UO2(O2)·4H2O [C2/c] by r2SCAN+rVV10 -> volume 9.4 Å³ per atom [measured: volume = 9.79 Å³/atom (diffraction)]
O [P42/mnm] by r2SCAN+rVV10 shifted to the HSE06 gap -> onset of direct absorption at 1 per μm 4.50 eV, computed onset above band gap 0.05 eV, onset of direct absorption at 10 per μm 4.84 eV, direct absorption at 589 nm 0.00 per μm, efficiency of an ideal solar cell 0.5 μm thick by direct absorption 0.0 %
InSnF6 [Fm-3m], tin-119 Mössbauer spectra by r2SCAN meta-GGA -> isomer shift against CaSnO3 or SnO2 (Sn) 1.70 mm/s, quadrupole splitting (Sn) 0.00 mm/s
NaAgCl3 [R-3c] by r2SCAN meta-GGA -> field gradient Vzz (Cl) 18.8 ×10²¹ V/m², field gradient's asymmetry (Cl) 0.16, quadrupole coupling size (Cl) 37.1 MHz, highest NQR line (Cl) 18.6 MHz